{"formula": "Ba2CaSeO6", "sg": "Fm-3m", "xc": "r²SCAN", "remark": "without LO-TO splitting", "top optical phonon [cm⁻¹]": 713}
{"formula": "SrNiAuZn2 intermetallic", "sg": "No. 63", "xc": "MACE-MPA-0 (machine-learned potential)", "transverse speed of sound in a polycrystal [km/s]": 1.612, "elastic Debye temperature [K]": 198.6}
{"formula": "calcium aluminum gallium silicide CaAl2GaSi", "sg": "No. 107", "case": "fixed BaAl2GaSi cell", "xc": "GGA-PBEsol", "lowest optical phonon at the zone centre (negative if imaginary) [cm⁻¹]": 89.76}
{"formula": "Rh3Cu", "sg": "P4/mmm", "xc": "GGA-PBEsol", "remark": "doubtful", "mean Fermi velocity [10⁵ m/s]": 3.873}
{"formula": "LaRuP", "sg": "P4/nmm", "xc": "GAM", "density of states within about 0.2 eV of the Fermi level [states/eV per atom]": 0.399}
{"formula": "hcp Cd", "sg": "P63/mmc", "xc": "rSCAN", "remark": "doubtful", "mean Fermi velocity [10⁵ m/s]": 12.33}
{"formula": "Ga4AlP2Sb3", "sg": "Cm", "xc": "HSE12s", "volume [Å³ per atom]": 25.2}
{"formula": "SnSi6C", "sg": "Pm", "case": "-1.5% biaxial strain in the (100) plane", "xc": "r²SCAN", "energy relative to the unstrained cell [meV/atom]": 6.435, "mean in-plane stress, positive in tension [GPa]": -3.770}
{"formula": "B2Al2N3As", "sg": "No. 25", "xc": "GGA-PBEsol", "density of states within about 0.2 eV of the Fermi level [states/eV per atom]": 0.181}
{"formula": "scandium sulfide Sc3S2", "sg": "No. 166", "xc": "rev-vdW-DF2", "energy of formation [eV per atom]": -1.72}
{"formula": "TaWGeSi3", "sg": "No. 99", "xc": "rev-vdW-DF2", "remark": "doubtful: it includes the strain energy of another functional's geometry", "energy of formation [eV per atom]": -0.17}
{"formula": "In3IrAu2 intermetallic", "sg": "No. 123", "xc": "GGA-PBEsol", "energy of formation [eV per atom]": -0.06}
{"formula": "CaPtAs2O8", "sg": "No. 12", "xc": "r²SCAN", "static permittivity": 15.7}
{"formula": "tau-MnAl", "sg": "P4/mmm", "xc": "rev-vdW-DF2", "net moment [μB per atom]": 1.13}
{"formula": "wurtzite boron phosphide", "measured": "BP (F-43m): volume = 11.68 Å³/atom (diffraction)", "xc": "MACE-MPA-0 (machine-learned potential)", "volume [Å³ per atom]": 11.8}
{"formula": "iron ruthenium silicide FeRuSi2", "sg": "No. 123", "xc": "SOGGA11", "remark": "doubtful: the average over energy may be far from the value at the Fermi level itself, and can even change the other way", "density of states within about 0.4 eV of the Fermi level [states/eV per atom]": 0.334}
{"formula": "SrCdO2", "sg": "P3121", "xc": "MACE-MPA-0 (machine-learned potential)", "remark": "without LO-TO splitting", "top optical phonon [cm⁻¹]": 484}
{"formula": "MgV2O6", "sg": "C2/m", "xc": "GGA-PBEsol", "remark": "doubtful: a label or description may not fit the structure that was computed", "lowest optical phonon at the zone centre (negative if imaginary) [cm⁻¹]": 90.35, "mean electronic relative permittivity": 4.098}
{"formula": "ordered In0.5Ga0.5S0.5Se0.5", "sg": "No. 160", "case": "-3% biaxial strain parallel to (0001)", "xc": "HSEsol", "theoretical smallest direct gap [eV]": 1.929}
{"formula": "ScYPtGa intermetallic", "sg": "No. 38", "xc": "GGA-PBEsol", "density of states within about 0.2 eV of the Fermi level [states/eV per atom]": 0.761, "mean Fermi velocity [10⁵ m/s]": 3.134, "shear modulus (Hill average) [GPa]": 33.09, "Young's modulus (Hill average) [GPa]": 88.44, "Drude plasma energy (mean over directions) [eV]": 3.295, "resistivity times mean free path, ρλ (mean over directions) [10⁻¹⁶ Ω m²]": 15.50}
{"formula": "ordered In0.5Al0.5As0.5Sb0.5", "sg": "No. 25", "xc": "r²SCAN", "theoretical band gap [eV]": 0.56}
{"formula": "potassium iridium selenide KIrSe2", "sg": "No. 160", "xc": "PET-OMat-S (machine-learned potential)", "remark": "without LO-TO splitting", "top optical phonon [cm⁻¹]": 210}
{"formula": "rubidium potassium magnesium oxide RbKMgO2", "sg": "No. 107", "xc": "RPA@r2SCAN", "energy of formation [eV per atom]": -1.57}
{"formula": "MoMn2Al intermetallic", "sg": "No. 225", "xc": "HSE", "remark": "doubtful", "theoretical band gap [eV]": 0.00}
{"formula": "ordered Cd2PbSe2.5Te0.5", "sg": "No. 156", "case": "external pressure of 0.5 GPa", "xc": "HSE", "volume [Å³ per atom]": 32.9}
{"formula": "ordered Cd0.5Zn0.5S", "sg": "No. 26", "xc": "GW (G₀W₀@r2SCAN)", "theoretical smallest direct gap [eV]": 2.764}
{"formula": "barium tin sulfide BaSn2S3", "sg": "No. 139", "xc": "GLLB-SC", "hole mass (harmonic mean over directions) [m_e]": 0.167}
{"formula": "Hf3NbC2N2", "sg": "No. 25", "xc": "GGA-PBEsol", "resistivity at 300 K [μΩ cm]": 16.7}
{"formula": "Ni2Al", "sg": "Fd-3m", "case": "on the lattice of Ni2In", "xc": "optB88-vdW", "density of states within about 0.2 eV of the Fermi level [states/eV per atom]": 1.356, "largest spin moment on one atom [μB]": 0.000}
{"formula": "SnSe2 (tin(IV) selenide)", "sg": "No. 194", "xc": "rVV10", "density of states within about 0.2 eV of the Fermi level [states/eV per atom]": 0.478, "energy relative to the octahedral (1T) structure [meV/atom]": 174.5}
{"formula": "RuPt intermetallic", "sg": "No. 221", "xc": "GGA-PBEsol", "density of states within about 0.2 eV of the Fermi level [states/eV per atom]": 1.429, "mean Fermi velocity [10⁵ m/s]": 3.974}
{"formula": "In2Ga4TeS3Se2", "sg": "No. 8", "xc": "rev-vdW-DF2", "remark": "doubtful: it includes the strain energy of another functional's geometry", "energy of mixing from InGa2Te2Se and InGa2S2Se in the Cm structure [meV/atom]": 5.066}